Computed values

Calculations on the lanthanum nickel sulfide LaNi2S4 in #88 (spins ferromagnetic) with hybrid DFT (HSE06) yield a ΔEf of -1.1 eV atom⁻¹.
With SCAN+rVV10, we obtain for ordered HgSe0.5S0.5 in #115 a ΔEf of -0.2 eV atom⁻¹.
With hybrid DFT (HSE06), we obtain for Ru4Si3Ge in R3 a ΔEf of -0.8 eV atom⁻¹.
With PET-OMAD-S (machine-learned potential), we obtain for ordered AlP0.4As0.2Sb0.4 in #1 a ΔEf of -0.3 eV atom⁻¹.
With hybrid DFT (HSE06), we obtain for the cesium manganese chloride Cs3MnCl5 in #140 a ΔEf of -2.0 eV atom⁻¹.
Calculations on the Ce-Ni-Mg-Al compound CeNiMg3Al in #63 with DFT (LDA) (remark: doubtful: it includes the strain energy of another functional's geometry) yield a ΔEf of -0.1 eV atom⁻¹.
With DFT (PBEsol), we obtain for the Pt-Cu-Au compound Pt2Cu3Au3 in #6 (Pm order with 43% unlike pairs) a ΔEf of 0.0 eV atom⁻¹.
Calculations on the scandium copper silver telluride Sc2CuAgTe4 in #46 with hybrid DFT (HSE06) yield a ΔEf of -1.0 eV atom⁻¹.
With hybrid DFT (HSE06), we obtain for Ga6N2P3Sb in #6 (remark: doubtful: it includes the strain energy of another functional's geometry) a ΔEf of -0.2 eV atom⁻¹.
Calculations on the cesium silver arsenide Cs3Ag3As2 in #166 with MACE-MPA-0 (machine-learned potential) yield a ΔEf of -0.4 eV atom⁻¹.
Calculations on ferric vanadate-IV with DFT (PBEsol) yield a ΔEf of -1.9 eV atom⁻¹. Measurements on FeVO4 (P-1) find a formation enthalpy of -277.72 kcal/mol (298 K).
With hybrid DFT (HSE06), we obtain for the Mg-Ti-Fe compound MgTi3Fe4 in #166 (remark: doubtful: it includes the strain energy of another functional's geometry) a ΔEf of 0.0 eV atom⁻¹.
With SevenNet-0 (machine-learned potential), we obtain for the calcium titanium lead oxide CaTiPb2O6 in #216 a ΔEf of -1.9 eV atom⁻¹.
With PET-MAD-S 1.6 (machine-learned potential), we obtain for the Pd-Pb compound Pd3Pb4 in #166 a ΔEf of -0.2 eV atom⁻¹.
Calculations on the Sr-Ir-Pt-In compound Sr2IrPt3In4 in #115 with GAM yield a ΔEf of -0.3 eV atom⁻¹.
With PET-MAD-S 1.6 (machine-learned potential), we obtain for Cr3Si-type Nb3Sb a ΔEf of -0.4 eV atom⁻¹.
Calculations on the rubidium rhenium fluoride RbReF6 in #225 with DFT (LDA) (remark: doubtful: it includes the strain energy of another functional's geometry) yield a ΔEf of -2.5 eV atom⁻¹.
Calculations on the Sc-Cu-Pb compound ScCuPb in #186 with PET-OMat-S (machine-learned potential) yield a ΔEf of -0.3 eV atom⁻¹.
Calculations on Al4NP2Sb in #6 with optPBE-vdW (remark: doubtful: it includes the strain energy of another functional's geometry) yield a ΔEf of -0.5 eV atom⁻¹.
Calculations on CdHg3Se3Te in Amm2 with MACE-MPA-0+D3(BJ) (machine-learned potential) yield a ΔEf of -0.3 eV atom⁻¹.
Calculations on Al4CN2O in #121 with DFT (r2SCAN) yield a ΔEf of -1.6 eV atom⁻¹.
Calculations on the palladium hafnium germanide Pd6HfGe4 in #187 with PET-OMat-S (machine-learned potential) yield a ΔEf of -0.5 eV atom⁻¹.
With MS2, we obtain for CaB2S4 in #87 a ΔEf of -1.0 eV atom⁻¹.
With DFT (LDA), we obtain for AsS in C2/c (remark: doubtful: it includes the strain energy of another functional's geometry) a ΔEf of -0.1 eV atom⁻¹. Measurements on AsS (C2/c) find a formation enthalpy of -33.6 kJ/mol, or -0.174 eV per atom (at 298 K, by fluorine bomb calorimetry).
Calculations on the manganese iron gallium carbide Mn6FeGaC2 in #225 with DFT (r2SCAN) (remark: doubtful) yield a ΔEf of -0.1 eV atom⁻¹.
With DFT (r2SCAN), we obtain for NaFeHfTe4 in Cm a ΔEf of -0.6 eV atom⁻¹.
With DFT (r2SCAN), we obtain for the V-Mn-Fe compound V5MnFe4 in #123 (remark: doubtful) a ΔEf of -0.1 eV atom⁻¹.
Calculations on ordered CoPSe0.75S0.25 in #146 with DFT (PBEsol) yield a ΔEf of -0.6 eV atom⁻¹.
Calculations on A15 Nb3Au with PET-OMat-S (machine-learned potential) yield a ΔEf of -0.1 eV atom⁻¹.
With TM, we obtain for GaAlBAs2P in #1 (P1 order with 50% unlike pairs) (remark: doubtful: it includes the strain energy of another functional's geometry) a ΔEf of -0.1 eV atom⁻¹.
With DFT (LDA), we obtain for Pt3Pb3Se5Te in P3m1 (remark: doubtful: it includes the strain energy of another functional's geometry) a ΔEf of -0.2 eV atom⁻¹.
With DFT (r2SCAN), we obtain for the radium mercury phosphide RaHg2P2 in #164 a ΔEf of -0.4 eV atom⁻¹.